Formula & Space group & Case & Theory & Work function Φ [eV] & experimental value \\
\hline
TiCrAs$_2$ & P$\bar{3}$m1 & (01$\bar{1}$1) facet & DFT (r2SCAN) & 4.14 & - \\
V$_5$SiC$_2$ & Cmcm & (010) facet & DFT (r2SCAN) & 4.50 & - \\
A15 Ta$_3$Au & - & (110) facet & r2SCAN+rVV10 & 4.54 & - \\
ZrVSn & I4/mmm & (001) surface & DFT (r2SCAN) & 3.64 & - \\
Co2HoSi2 & I4/mmm & (103) face, no spin & DFT (r2SCAN) & 4.19 & - \\
YVB$_4$ & Pbam & (110) facet & DFT (r2SCAN) & 3.65 & - \\
Th2In & I4/mcm & (312) surface & r2SCAN+rVV10 & 3.50 & - \\
ordered Hf$_{0.5}$Ti$_{1.5}$N & Amm2 & (010) facet & DFT (r2SCAN) & 3.61 & - \\
MnCo$_5$Ga$_4$ & R$\bar{3}$m & (10$\bar{1}$4) facet & DFT (r2SCAN) & 4.59 & - \\
ScIrIn$_5$ & P4/mmm & (101) facet & DFT (r2SCAN) & 3.63 & - \\
Li$_3$Ni$_2$Al$_4$ & P$\bar{3}$m1 & (0001) facet, ISPIN = 1 & DFT (r2SCAN) & 2.58 & - \\
BaCu & P6$_3$/mmc & (0001) facet & r2SCAN+rVV10 & 2.58 & BaCu (P63/mmc): work function 2.5 eV \\
Sr$_2$PdAl$_2$ & C2/c & (110) facet & DFT (r2SCAN) & 2.54 & - \\
TiZn2Ga & P4/mmm & (111) surface & DFT (r2SCAN) & 4.36 & - \\
Zr9O2N4 & P-3c1 & (01-13) surface & DFT-PBEsol & 3.01 & - \\
Ta5Al3C & P63/mcm & (21-30) surface & DFT (r2SCAN) & 4.57 & - \\